Compound & Space group & System & Method & Result & observed \\
\hline
olivine-type Mg$_2$SiS$_4$ & Pnma & - & r2SCAN+rVV10 & average volume per atom 19.8 Å3/atom & - \\
RbRhBi3 & P21/m & - & r2SCAN+rVV10 & computed band gap E$_g$ 0.00 eV & - \\
zircon-type YAsO4 & I41/amd & start: r²SCAN & G₀W₀@r2SCAN & minimum direct gap from r²SCAN-based G₀W₀ 7.27 eV; energy difference between the lowest direct and fundamental quasiparticle gaps (G₀W₀, r²SCAN starting point) 0.00 eV & - \\
(11-21) CaAg$_2$Zn$_3$ surface & P6/mmm & - & r2SCAN & surface energy γ 0.97 J/m^2 & - \\
Zn4SeS3 & Pmn21 & - & r2SCAN, of the electrons alone, at long wavelengths & n 2.369; Δn 0.028 & - \\
LaB$_2$C$_2$ & P4/mbm & - & r2SCAN & 633 nm reflectivity contrast between light polarizations 3 points; imaginary part of the interband dielectric function averaged over 800–2500 nm 4.0; ⟨σ$_{abs}$⟩/V over the 700–1350 nm band for a small sphere in H₂O 19.6 μm² per μm³; ⟨σ$_{abs}$⟩/V over the 400–700 nm band for a small sphere in H₂O 15.8 μm² per μm³ & - \\
CuZn$_2$AlS$_4$ & I-42m & - & r2SCAN+rVV10 with independent particles and HSE06's gap & Abbe number 18.8; polarization anisotropy of the absorption onset 0.13 eV; independent-particle electronic dielectric constant 5.40; theoretical maximum solar cell efficiency for a film 500 nm thick 2.4 %; linear absorption coefficient at a wavelength of 589 nm 0.00 per μm & - \\
Nd$_5$V$_2$O$_{12}$ & C2/m & - & r2SCAN & formation enthalpy -3.37 eV/atom & - \\
Zr2CuSi4 & Cmcm & (131) surface & r2SCAN & surface energy γ 1.77 J/m^2 & - \\
Rb$_4$CdCl$_6$ & R-3c & - & perturbation theory (r2SCAN) & ε$_{inf}$ specified in the AMSET settings 2.5 & - \\
TaMn2Pd9 & P4/mmm & gap: HSE06 & Meep, on r2SCAN & mask ΔBF between two pitches 12.4 nm; contrast for dense lines and spaces on the mask 93.2 % & - \\
SbSe$_2$ & C2/m & carriers: holes, level: amset, length: 16, thickness: 5, oxide: 1, gates: 2, supply: 0.7, off: -8, permittivity: 11.1 & r2SCAN & hole mobility along the channel 166 cm²/Vs; polar optical phonon scattering rate of holes in the channel 65.6 per ps & - \\
TiFeSb & F-43m & - & vdW-DF-cx & largest atom-resolved magnetic moment 1.05 μB; μ_0M_s 0.22 T; absolute DOS spin polarization at E$_F$ 78 %; lowest energy among non-FM spin configurations, referenced to FM 30 meV per magnetic atom & - \\
layered lithium cobalt dioxide & R$\bar{3}$m & - & r2SCAN+U & formation enthalpy -1.70 eV/atom & formation enthalpy -678.1 kJ/mol (powder, 298 K, high-temperature oxide melt drop solution calorimetry) \\
Ca$_2$CuCoN$_2$ & Pmmm & - & r2SCAN & formation enthalpy -0.68 eV/atom & - \\
ZrMoP & P-62m & - & r2SCAN & computed band gap E$_g$ 0.00 eV & - \\